| compound | symmetry | functional | formation energy [eV per atom] | measured |
|---|---|---|---|---|
| wurtzite indium(III) antimonide | - | r²SCAN | -0.24 | InSb (F-43m): formation enthalpy -30.5 kJ/mol |
| hexagonal La₅Si₃ | P6₃/mcm | r²SCAN | -0.65 | - |
| orthorhombic Sr₂ScO₃ | Immm | r²SCAN | -2.91 | - |
| tetragonal TbTiNi | P4/nmm | revTPSS | -0.27 | - |
| Gd2ZnTiO6 | P21/c | r²SCAN | -3.24 | - |
| orthorhombic Y₃SbO₇ | Cmcm | r²SCAN | -3.25 | - |
| tetragonal Ba₃Hf₂O₇ | I4/mmm | r²SCAN | -3.52 | - |
| Nb5Al2C3 | R-3m | r²SCAN | -0.62 | - |